DFT results

revTPSS gives Al2SiSe in I-42d an orientationally averaged effective hole mass (harmonic average) of 0.578 mₑ. DD-PBE0+SOC predicts that GePtS2Se2 in Imm2 has a calculated band gap E_g of 0.92 eV. HSE predicts that ordered Mg0.8Zn0.2Se in R3m, no. 160 has a calculated band gap E_g of 2.99 eV. PBEsol+U predicts that potassium chromite in Cmcm, no. 63 has a highest spin moment of any atom of 2.982 μ_B. PET-OMAD-S+D3(BJ) (machine-learned potential) gives GeC in P42/mnm a min. optical phonon freq. at Γ (imag. as negative) of 71.02 cm-1. HSE03 predicts that YCuSSe in P3m1, no. 156 has a calculated band gap E_g of 2.03 eV. HSE predicts that K2Li2SnTe4 in Fmm2, no. 42 ((001) biaxial strain, ε = +1.2%) has a calculated band gap E_g of 1.80 eV. LDA gives ordered Cd0.25Zn0.75Se in P-4m2, no. 115 ((110) biaxial strain, ε = +1.5%) a min. optical phonon freq. at Γ (imag. as negative) of 42.90 cm-1. r2SCAN+D3(BJ)-ATM predicts that RbLi2YCl6 in R-3 (at 2 GPa) has a volume of 26.1 Å^3/atom. HSE predicts that Ru3Cu2Al5 in P4/mmm has a DOS within ~0.2 eV of E_F of 0.268 states/eV per atom. r2SCAN+D3(BJ) gives Cu4TaNb3O12 in C2 a mixing energy relative to CuNbO3 and CuTaO3 in the C2/m structure of -1.819 meV per atom. PET-OMAD-S+D3(BJ) (machine-learned potential) gives ordered Cd0.6Hg0.4Te in R3m, no. 160 (remark: without LO-TO splitting) a highest optical phonon frequency at Γ of 164 cm-1. Experiment gives unstrained Li2O (Fm-3m) a volume of 8.22 Å³/atom (diffraction). WC predicts that alpha-lithia (uniaxial [001] strain of -1%) has a volume of 8.3 Å^3/atom. GGA-PBEsol predicts that Cs3Au3P2 in R-3m, no. 166 (uniaxial [11-20] strain of +1.5%) (remark: without LO-TO splitting) has a highest optical phonon frequency at Γ of 318 cm-1. GGA-PBEsol gives ZrPd2Si2 in I4/mmm a DOS within ~0.2 eV of E_F of 0.539 states/eV per atom, a G_VRH of 60.58 GPa, a Hill Young's modulus E_H of 163.1 GPa, a C11 of 221.5 GPa, a C12 of 138.5 GPa and a C13 of 150.9 GPa. GGA-PBEsol gives YSnN2 in R-3m, no. 166 a C13 of 94.89 GPa, a C33 of 272.4 GPa, a C44 of 54.07 GPa, a Poisson's ratio from the Hill-averaged bulk and shear moduli of 0.289, a longitudinal acoustic velocity (polycrystalline average) of 5.806 km s⁻¹ and a polycrystalline transverse sound velocity of 3.160 km s⁻¹. r²SCAN gives zinc-blende boron phosphide in F-43m, no. 216 (+4.5% shear, axes [001] and [110]) an average nearest-neighbor distance of 1.935 Å, a d_min(P–first shell) of 1.935 Å and a maximum distance from P to its first-shell neighbors of 1.992 Å. HSE gives chalcopyrite copper gallium disulfide in I-42d, no. 122 (+1.5% (001) biaxial strain, out-of-plane dimension fixed) a min. optical phonon freq. at Γ (imag. as negative) of 78.81 cm-1. LDA gives Sc3As2S in P-3m1, no. 164 a DOS within ~0.2 eV of E_F of 0.293 states/eV per atom. LDA predicts that ordered CdSe0.5Te0.5 in I-42d, no. 122 has a heat of formation of -0.45 eV per atom. r²SCAN predicts that Sr2LuAsO6 in Fm-3m (remark: doubtful) has an orientationally averaged effective hole mass (harmonic average) of 1.581 mₑ. r²SCAN predicts that Cu3AuIn8 in Pm-3m has a volume of 21.6 Å^3/atom. HISS gives Si6CSn2Ge3 in C2, no. 5 ((001) biaxial strain, ε = +0.8%) a calculated band gap E_g of 0.75 eV. HSE predicts that CsMgAgS2 in Cmme, no. 67 has a calculated min. direct gap of 3.376 eV. GGA-PBEsol predicts that AgInAu in Ima2, no. 46 has a DOS within ~0.2 eV of E_F of 0.270 states/eV per atom, an orientationally averaged unscreened plasma frequency of 6.466 eV and a ρ_0λ averaged over transport directions of 12.62 10⁻¹⁶ Ω m². r²SCAN predicts that MgY2GeO6 in R-3, no. 148 (remark: without LO-TO splitting) has a highest optical phonon frequency at Γ of 735 cm-1. HSE predicts that Hf4Al2CF in P-3m1, no. 164 has a calculated band gap E_g of 0.00 eV. SCAN0 gives Rb2TiCl4Br2 in I4/mmm, no. 139 ((001) biaxial strain, ε = +1.6%) a calculated min. direct gap of 4.058 eV. vdW-DF-cx gives calcium peroxide in Pna21, no. 33 ((001) biaxial strain, ε = -2%) a strain energy of 5.402 meV per atom and an average in-plane stress (σ_xx + σ_yy)/2 (tensile > 0) of -3.326 GPa. r²SCAN predicts that ordered Mg0.2Zn0.8Se0.6Te0.4 in R3m, no. 160 (+2% (0001) biaxial strain, out-of-plane dimension fixed) has a min. optical phonon freq. at Γ (imag. as negative) of 30.17 cm-1. r²SCAN predicts that HfPb2GeO8 in Cmm2 has a volume of 12.4 Å^3/atom. LDA gives Rh2Ge in P-62m a DOS within ~0.2 eV of E_F of 0.882 states/eV per atom.